| Crystal | Space group | System | Theory | Remark | Cell volume per atom [Å3/atom] | expt. |
|---|---|---|---|---|---|---|
| Ni-Sn-Bi compound Ni3SnBi | P-6m2 | - | LDA | - | 16 | - |
| silver aluminum selenide (AgAl5Se8) | F-43m | - | PBE | - | 22 | - |
| indium gallium sulfide (In3GaS4) | I422 | at p = 0.5 GPa | PET-OMat-S (machine-learned potential) | - | 25 | - |
| monoclinic cobalt diarsenide | - | - | MACE-MPA-0 (machine-learned potential) | - | 16 | volume 15.42 Å³/atom (diffraction) |
| Pd2NBr | P42 | - | PBE | - | 21 | - |
| magnesium zinc oxide (MgZn4O5) | C2/m | uniaxial strain ε = +0.75% along [001] | rigid-ion Morse (force field) | - | 9 | - |
| tungsten molybdenum telluride (WMoTe4) | P-6m2 | ε_biax = -1.5% in the (0001) plane | rev-vdW-DF2 | - | 25 | - |
| MnFePtPd | Cmmm | +2% biaxial strain in the (001) plane | SevenNet-0 (machine-learned potential) | doubtful: it relaxed to a cell whose proportions differ from the given one's by over 8% | 13 | - |
| ZrHf5CN5 | Cm | uniaxial strain ε = -0.8% along [001] | PET-OMat-S (machine-learned potential) | - | 12 | - |
| Mn-Fe compound MnFe7 | P2/m | - | PET-OMat-S (machine-learned potential) | - | 11 | - |
| SnSiO4 | P2 | - | PBEsol | - | 15 | - |
| Ta-Nb-Ni-Al compound TaNbNi2Al4 | Cm | at p = 5 GPa | RPBE | - | 15 | - |
| ilmenite-type magnesium metagermanate | - | uniaxial strain ε = +1.5% along [11-20] | PET-MAD-S 1.6 (machine-learned potential) | - | 10 | unstrained MgGeO3 (R-3): volume 9.67 Å³/atom (diffraction) |
| VTaCSi | R3m | +1% uniaxial strain along [0001] | PET-MAD-S 1.6 (machine-learned potential) | - | 13 | - |
| lead tin selenide (PbSnSe2) | R-3m | - | PBEsol | - | 27 | - |
| sodium bismuth sulfide (NaBiS2) | I41/amd | uniaxial strain ε = +2.4% along [100] | LDA | - | 23 | - |
| SnZn2GeO6 | R3 | - | rigid-ion Morse (force field) | - | 10 | - |
| ZrLu2N2S2 | P-6m2 | - | r²SCAN | - | 18 | - |
| Li-Pd-Cu compound LiPdCu | Imma | - | SevenNet-0 (machine-learned potential) | - | 15 | - |
| B2NP | Amm2 | at p = 1 GPa | r2SCAN+D3(BJ) | - | 12 | - |
| GeSi2N4 | Cc | uniaxial strain ε = +0.5% along [010] | GFN1-xTB (tight binding) | - | 11 | - |
| Co2NiGe6 | P-3m1 | at 9 GPa | MACE-MPA-0 (machine-learned potential) | - | 14 | - |
| Mn-Ni-Pd compound Mn4Ni3Pd | Im-3m | - | MACE-MPA-0 (machine-learned potential) | - | 13 | - |
| lithium orthothiophosphate (Li3PS4) | I-42m | uniaxial strain ε = -1% along [110] | PBEsol | - | 19 | - |